DFT results

In experiments on GeTe (Fm-3m), the volume is 26.81 Å³/atom (diffraction). According to vdW-DF-cx, GeTe [R3m] has a volume of 28.3 Å³/atom.

According to r2SCAN+rVV10, PtAg3SbTe4 [P21/c] has a volume of 25.2 Å³/atom.